With DFT (r2SCAN), we obtain for monoclinic barium iridium oxide (Ba3IrO6) (C2/m, No. 12) a maximum on-site magnetic moment of 1.19 μB, a Js of 0.00 T and an energy by which FM order is favored over the best competing order of -28 meV per magnetic atom. Calculations on orthorhombic barium cobalt oxide (Ba2CoO4) (Pnma, No. 62) with r2SCAN+U yield a maximum on-site magnetic moment of 2.94 μB, a Js of 0.00 T and an energy by which FM order is favored over the best competing order of -15 meV per magnetic atom. As measured, Ba2CoO4 (monoclinic, P21/c) has an ordered moment of 2.69 μB (single crystal, for Co, 5 K, single-crystal neutron diffraction). With hybrid DFT (HSE06), we obtain for monoclinic sodium cobalt gallium oxide (Na2CoGaO4) (Pc, No. 7) a maximum on-site magnetic moment of 2.86 μB, a Js of 0.00 T and an energy by which FM order is favored over the best competing order of -134 meV per magnetic atom. With DFT (r2SCAN), we obtain for Ruddlesden–Popper Ca3Mn2O7 (Cmc21, No. 36) a maximum on-site magnetic moment of 2.40 μB, a Js of 0.00 T and an energy by which FM order is favored over the best competing order of -42 meV per magnetic atom.